Simulation summary

[PBE] HfCoNi2Si4 (space group Pm, #6), -0.8% uniaxial strain along [100]: density of states within about 0.2 eV of the Fermi energy = 0.514 states/eV per atom, E_strain = 0.481 meV/atom, axial stress under uniaxial loading (tensile positive) = -1.279 GPa
[revTPSS] MoAg (space group Cmmm, #65), -1.5% uniaxial strain along [100]: density of states within about 0.2 eV of the Fermi energy = 0.661 states/eV per atom, average band velocity magnitude at EF = 5.669 10⁵ m/s
[GW (G0W0@PBE)] wurtzite magnesium monoxide, -1% biaxial strain in the (10-10) plane: calculated minimum direct band gap = 5.581 eV; vs expt.: unstrained MgO (Fm-3m): band gap = 7.8 eV (direct)
[PET-MAD-S 1.6 (machine-learned potential)] Pb2GeSn (space group P3m1): E_form = 0.18 eV/atom
[PBEsol] MgAu2SnS4 (space group I-4, #82): E_form = -0.41 eV/atom
[PBEsol] Ba2PbTi3O9 (space group P4/mmm, #123): E_form = -2.94 eV/atom
[PET-OMat-S (machine-learned potential)] GeSiP2 (space group Cm, #8), +3% biaxial strain in the (010) plane: E_strain = 16.09 meV/atom, mean in-plane stress σ∥ (positive = tensile) = 4.790 GPa
[MACE-MPA-0 (machine-learned potential)] diamond cubic elemental silicon (space group Fd-3m, #227): average volume per atom = 20.4 Å^3/atom; vs expt.: volume = 20.02 Å³/atom (298 K, diffraction)